First-principles data

At the MS2 level, Cs₃SO₄Br (P4̄3m, cubic) shows a cell volume per atom of 31 Å³/atom.
At the PBEsol level, strontium magnesium oxide (Sr₃MgO) (Pm3̄m, cubic) shows a cell volume per atom of 29 Å³/atom.
Measurements on MgBaSi (P4/nmm) find a volume of 27.88 Å³/atom (diffraction). According to PBEsol, magnesium barium silicide (MgBaSi) (P4/nmm, tetragonal) (remark: doubtful) has a cell volume per atom of 28 Å³/atom.
At the LDA level, ordered Sn₀.₅Ge₀.₅Se₂ (Cmmm, orthorhombic) shows a cell volume per atom of 25 Å³/atom.
According to HISS, Zr4C2TeSe (P-6m2) has a cell volume per atom of 17 Å³/atom.
According to HSE06, BaRa3Pd2O6 (C2) has a cell volume per atom of 18 Å³/atom.
According to r2SCAN-L, Mg₂PtZn intermetallic (P6₃/mmc, hexagonal) has a cell volume per atom of 18 Å³/atom.
According to PBEsol, potassium silver antimonide (K₃Ag₃Sb₂) (R3̄m, rhombohedral) has a cell volume per atom of 30 Å³/atom.
According to vdW-DF2, MgBe5S2Te4 (P3m1) has a cell volume per atom of 23 Å³/atom.
At the PET-OMat-S+D3(BJ) (machine-learned potential) level, SrAlSnH (P3m1) shows a cell volume per atom of 22 Å³/atom.
According to HSE06, Ga₂Al₅As₂Sb₅ (R3m, rhombohedral) (uniaxial strain ε = +1.2% along [0001]) has a cell volume per atom of 28 Å³/atom.
At the GFN1-xTB (tight binding) level, ordered Si₀.₂₅Ge₀.₇₅ (R3̄m, rhombohedral) shows a cell volume per atom of 24 Å³/atom.
In experiments on InTaO4 (P2/c), the volume is 11.98 Å³/atom (diffraction). According to r2SCAN+D3(BJ), InTaO₄ (indium tantalate) (I4₁md, tetragonal) has a cell volume per atom of 12 Å³/atom.
At the PET-OMat-S (machine-learned potential) level, AlGaN2 (P-4m2) (2 + 2 superlattice) shows a cell volume per atom of 11 Å³/atom.
According to PET-MAD-S 1.6 (machine-learned potential), Ca₄Zn₄S₅Se₃ (P3m1, trigonal) has a cell volume per atom of 26 Å³/atom.
According to r2SCAN+D3(BJ)-ATM, Fr2K2OBr2 (I4/mmm) has a cell volume per atom of 36 Å³/atom.
According to PET-OMat-S (machine-learned potential), ordered Ge₀.₁₂₅Si₀.₈₇₅ (R3, rhombohedral) has a cell volume per atom of 19 Å³/atom.
According to HSE06, HfCrN (P4/nmm) has a cell volume per atom of 12 Å³/atom.
According to PBEsol, In₃BN₄ (P4̄3m, cubic) has a cell volume per atom of 12 Å³/atom.
According to MACE-MPA-0 (machine-learned potential), titanium nitride (Ti₄N₃) (Cmmm, orthorhombic) has a cell volume per atom of 11 Å³/atom.
At the PBEsol level, lithium magnesium mercury nitride (Li₂MgHgN₂) (R3m, rhombohedral) shows a cell volume per atom of 12 Å³/atom.
At the r2SCAN level, CaNbNO₂ (P4mm, tetragonal) shows a cell volume per atom of 14 Å³/atom.
According to r2SCAN, WAu₆Sn intermetallic (P4/mmm, tetragonal) has a cell volume per atom of 18 Å³/atom.
In the lab, Ca3Al2O6 (Pm-3m) shows a volume of 13.43 Å³/atom (diffraction). At the vdW-DF2 level, Ca₃Al₂O₆ (tricalcium aluminate) (I4/mmm, tetragonal) shows a cell volume per atom of 12 Å³/atom.